Computed values

r2SCAN meta-GGA predicts that LiHgPb2 in P4/mmm, No. 123 has a formation energy of -0.14 eV per atom. r2SCAN meta-GGA gives Mn3Pd5 in Cmmm, No. 65 a formation energy of -0.48 eV per atom. r2SCAN meta-GGA predicts that BaV3NS4 in P1 has a formation energy of -1.36 eV per atom. r2SCAN meta-GGA gives CuInSnGeAs4 in I-4 a formation energy of -0.15 eV per atom. r2SCAN+U+rVV10 predicts that CuCrF8 in I4/m, No. 87 has a formation energy of -2.02 eV per atom. r2SCAN meta-GGA gives TaNb4Fe4As4 in I4/m, No. 87 a formation energy of -0.42 eV per atom. r2SCAN meta-GGA predicts that La4YTi4N10 in Cm has a formation energy of -1.69 eV per atom. r2SCAN meta-GGA gives Ti2Fe3Si in P63/mmc, No. 194 a formation energy of -0.48 eV per atom. As measured, Ti2Fe3Si (alloy, P63/mmc) has a formation enthalpy of -335.4 kJ/mol (isoperibolic calorimetry). r2SCAN+rVV10 predicts that SnP2S7 in C2, No. 5 has a formation energy of -0.30 eV per atom. r2SCAN meta-GGA gives BaO in I4/m a formation energy of -2.59 eV per atom. In experiments on BaO (cubic, Fm-3m), the formation enthalpy is -558.1 kJ/mol (293 K). r2SCAN+rVV10 predicts that Cu2Mn3Te4 in I-42m, No. 121 has a formation energy of -0.35 eV per atom. r2SCAN meta-GGA predicts that Zr3C in P3m1 has a formation energy of -0.53 eV per atom. r2SCAN meta-GGA predicts that ScAgC in P21/m has a formation energy of -0.37 eV per atom. r2SCAN+rVV10 predicts that BiGeS4 in C2/c, No. 15 has a formation energy of -0.32 eV per atom. r2SCAN meta-GGA predicts that Mn2WSi in Fm-3m, No. 225 has a formation energy of -0.13 eV per atom. r2SCAN meta-GGA predicts that Be3Al2C3 in R-3m has a formation energy of -0.21 eV per atom.